Calculated properties

When Ga4Se3S [C2/m] is calculated with r2SCAN+rVV10, the theoretical largest energy gap near the Fermi level is 1.584 eV and the theoretical HOMO-LUMO gap is 1.584 eV.
When the V_O^{0} defect (site 2 of 4) in scandium tantalum niobium oxide (Sc2TaNbO8) [C2, #5] (supercell of 24 atoms) is calculated with r2SCAN+D3(BJ)-ATM, the theoretical largest energy gap near the Fermi level is 2.814 eV and the theoretical HOMO-LUMO gap is 0.755 eV.
We ran DFT-HSE06 on Pt substituting for Zn in ZnGeO3 [Pnma] (1 in 8) and found that its theoretical largest energy gap near the Fermi level is 1.876 eV and its theoretical HOMO-LUMO gap is 1.876 eV.
When Si substituting for B (site 3 of 4) in Ga2B4As3Sb3 [P3m1] (1 in 12) is calculated with DFT-HSE06, the theoretical largest energy gap near the Fermi level is 0.721 eV and the theoretical HOMO-LUMO gap is 0.000 eV.
We ran DFT-r2SCAN on BeZn2S3 [Imm2] and found that its theoretical largest energy gap near the Fermi level is 3.507 eV and its theoretical HOMO-LUMO gap is 3.507 eV.
We ran DFT-r2SCAN on a substitutional Br impurity at the As site in SC16 gallium arsenide (1 in 16) and found that its theoretical largest energy gap near the Fermi level is 0.253 eV and its theoretical HOMO-LUMO gap is 0.253 eV. In the lab, undoped GaAs (phase not stated) shows a band gap of 1.43 eV (near room temperature).
When calcium manganese fluoride (CaMnF6) [P312, #149] is calculated with PBE0-1/3, the theoretical largest energy gap near the Fermi level is 7.428 eV, the theoretical HOMO-LUMO gap is 7.428 eV and the highest spin moment of any atom is 2.705 μ_B.
We ran HSEsol on the Te_Mo^{0} defect (next to 5 S and 1 Te) in WMoS3Te [Pm, #6] (supercell of 24 atoms) and found that its theoretical largest energy gap near the Fermi level is 0.399 eV and its theoretical HOMO-LUMO gap is 0.327 eV.
We ran DFT (LDA) on artroeite (H2PbAlO2F3) and found that its theoretical largest energy gap near the Fermi level is 4.269 eV and its theoretical HOMO-LUMO gap is 4.269 eV.
We ran DFT-HSE06 on a neutral La-on-Au antisite in LiLa2AuO2Te2 [P-4m2] (32-atom cell) (remark: doubtful) and found that its theoretical largest energy gap near the Fermi level is 0.768 eV.
When cubic K2SiH6 is calculated with DD-RSH-CAM, the theoretical largest energy gap near the Fermi level is 4.523 eV and the theoretical HOMO-LUMO gap is 4.523 eV.
When zinc titanium fluoride (ZnTiF6) [P-31c, #163] is calculated with evGW@r2SCAN, the theoretical largest energy gap near the Fermi level is 10.72 eV and the theoretical HOMO-LUMO gap is 10.72 eV.
When the Pb_Zn defect in zinc telluride (ZnTe) [P6_422, #181] (1-in-12 replacement) is calculated with DFT-PBEsol, the theoretical largest energy gap near the Fermi level is 0.395 eV and the theoretical HOMO-LUMO gap is 0.395 eV. As measured, undoped ZnTe (F-43m) has a band gap of 2.26 eV.
When the Cl_Br defect in cesium thallium titanium bromide (Cs2TlTiBr6) [I4/mmm, #139] (1-in-18 replacement) is calculated with DFT-r2SCAN, the theoretical largest energy gap near the Fermi level is 1.819 eV and the theoretical HOMO-LUMO gap is 0.000 eV.
We ran DFT-PBEsol on the Cd_Li defect in Li2CuAsS4 [I-42m, #121] (1-in-8 replacement) and found that its theoretical largest energy gap near the Fermi level is 0.554 eV and its theoretical HOMO-LUMO gap is 0.000 eV.
We ran DFT-HSE06 on the V_O^{0} defect (site 5 of 5) in Sc2HfSiO7 [Cm, #8] (supercell of 44 atoms) and found that its theoretical largest energy gap near the Fermi level is 3.459 eV and its theoretical HOMO-LUMO gap is 2.646 eV.
When Cs2NaInH6 [Fm-3m] is calculated with DFT-HSE06, the theoretical largest energy gap near the Fermi level is 2.298 eV and the theoretical HOMO-LUMO gap is 2.298 eV.
We ran optB88-vdW on SnPtS3Se [Cm, #8] and found that its theoretical largest energy gap near the Fermi level is 0.454 eV and its theoretical HOMO-LUMO gap is 0.454 eV.
When ZnGeSn2O6 [R3, #146] is calculated with DD-PBE0, the theoretical largest energy gap near the Fermi level is 2.349 eV and the theoretical HOMO-LUMO gap is 2.349 eV.
We ran BLYP on the Si_Sn defect in copper zinc tin sulfide (Cu2ZnSnS4) [I-4, #82] (Si doping level: 12.5%) and found that its theoretical largest energy gap near the Fermi level is 0.588 eV and its theoretical HOMO-LUMO gap is 0.588 eV.
When the H_i^{0} defect in magnesium nickel oxide (Mg5NiO6) [C2/m, #12] (supercell of 36 atoms) is calculated with RS-DDH, the theoretical largest energy gap near the Fermi level is 4.304 eV, the theoretical HOMO-LUMO gap is 4.304 eV, the total spin magnetic moment of the cell is 5 μ_B and the highest spin moment of any atom is 1.701 μ_B.
We ran DFT (LDA) on the Si_Ga defect in gallium selenide (Ga2Se5) [I4/m, #87] (1-in-8 replacement) and found that its theoretical largest energy gap near the Fermi level is 1.499 eV and its theoretical HOMO-LUMO gap is 0.000 eV.
When the Cl_S defect (site 5 of 6) in tungsten molybdenum sulfide (W2MoS6) [P1, #1] (1-in-24 replacement) is calculated with M06-SX (remark: doubtful), the theoretical largest energy gap near the Fermi level is 1.099 eV.
We ran revPBE0 on Cd2Zn5Te7 [R3m] and found that its theoretical largest energy gap near the Fermi level is 2.527 eV and its theoretical HOMO-LUMO gap is 2.527 eV.
When Pb substituting for B in BN [F-43m] (1 in 27) is calculated with DD-PBE0, the theoretical largest energy gap near the Fermi level is 3.834 eV, the theoretical HOMO-LUMO gap is 1.141 eV, the total spin magnetic moment of the cell is 0.999 μ_B and the highest spin moment of any atom is 0.171 μ_B. In the lab, undoped BN (zincblende, F-43m) shows a band gap of 6.4 eV (300 K, indirect).
We ran HISS on cadmium zinc telluride (Cd5Zn2Te7) [R3m, #160] and found that its theoretical largest energy gap near the Fermi level is 1.877 eV and its theoretical HOMO-LUMO gap is 1.877 eV.
When a neutral Sn interstitial in SnZrGe2O7 [C2] (33-atom cell) is calculated with DFT-r2SCAN, the theoretical largest energy gap near the Fermi level is 1.979 eV and the theoretical HOMO-LUMO gap is 1.979 eV.
When Sn substituting for Al (site 2 of 3) in Ga5Al3AsSb7 [Pmm2] (1 in 6) is calculated with DFT-HSE06, the theoretical largest energy gap near the Fermi level is 0.746 eV and the theoretical HOMO-LUMO gap is 0.000 eV.
When Ag5SnP2Se8 [P1] (middle pair) is calculated with DFT-HSE06, the theoretical largest energy gap near the Fermi level is 1.393 eV and the theoretical HOMO-LUMO gap is 1.393 eV.
We ran DFT-HSE06 on P substituting for S (site 1 of 2) in Cd7S4Se3 [R3] (1 in 8) and found that its theoretical largest energy gap near the Fermi level is 0.200 eV and its theoretical HOMO-LUMO gap is 0.000 eV.
We ran DFT-r2SCAN on the As_Al^{0} defect (next to 1 As and 3 Sb) in In4Al4As3Sb5 [Cm, #8] (supercell of 32 atoms) and found that its theoretical largest energy gap near the Fermi level is 0.252 eV and its theoretical HOMO-LUMO gap is 0.252 eV.
We ran DFT-r2SCAN on the Se_O defect in calcium copper tin oxide (CaCu3Sn4O12) [Im-3, #204] (1-in-24 replacement) and found that its theoretical largest energy gap near the Fermi level is 0.758 eV.